Calculated properties

orthorhombic yttrium tritelluride (YTe₃) (space group Cmcm) by HSEsol => lattice parameter a 4.272 Å, lattice constant b 25.481 Å, c 4.269 Å
half-Heusler TiPtSn (space group F4̄3m) by PBE => lattice parameter a 6.228 Å; vs measured: a = 6.16 Å (diffraction)
orthorhombic Ba₅(BO₃)₃F (space group Pnma) by vdW-DF2 => lattice parameter a 7.752 Å, lattice constant b 15.283 Å, c 10.502 Å; vs measured: a = 7.608, b = 14.83, c = 10.287 Å (orthorhombic, Sr5(BO3)3F type, Pnma setting, X-ray diffraction, on the paper's own axes)
cubic beryllium telluride (BeTe) (space group F4̄3m) by BLYP => lattice parameter a 5.751 Å; vs measured: a = 5.626 Å (sphalerite, 298 K)
tetragonal bismuth oxide bromide (space group P4/nmm) by PBEsol => lattice parameter a 3.907 Å, c 8.298 Å; vs measured: a = 3.92, c = 8.09 Å (PbFCl type)
monoclinic KZn₄(BO₃)₃ (space group P2/c) by PBE0 => lattice parameter a 6.946 Å, lattice constant b 5.003 Å, c 12.704 Å, lattice angle β 93.80 °
orthorhombic neodymium sesquitelluride (Nd₂Te₃) (space group Pnma) by HSE06+D3 => lattice parameter a 12.119 Å, lattice constant b 4.339 Å, c 11.701 Å; vs measured: a = 12.186, b = 4.387, c = 11.869 Å (153 K, diffraction, on the paper's own axes)
monoclinic lithium carbonate by r2SCAN => lattice parameter a 8.325 Å, c 6.156 Å, lattice angle β 114.19 °; vs measured: a = 8.361, b = 4.977, c = 6.196 Å (298 K, neutron powder diffraction, on the paper's own axes)
Fe2Mo3O8 (space group P63mc) by BEEF-vdW => lattice parameter a 5.840 Å, c 10.016 Å; vs measured: a = 5.78, c = 10.061 Å (hexagonal polar, 275 K, neutron powder diffraction)
La3Ni (space group Pnma) by rev-vdW-DF2 => lattice parameter a 7.093 Å, lattice constant b 10.107 Å, c 6.518 Å
monoclinic aluminium iodide (AlI₃) (space group P2₁/c) by vdW-DF3-opt2 => lattice parameter a 9.517 Å, lattice constant b 5.963 Å, c 11.792 Å, lattice angle β 107.88 °
hexagonal Hg₃AsS₄Br (space group P6₃mc) by PBE => lattice parameter a 7.565 Å, c 10.280 Å; vs measured: a = 7.43, c = 9.364 Å (hexagonal)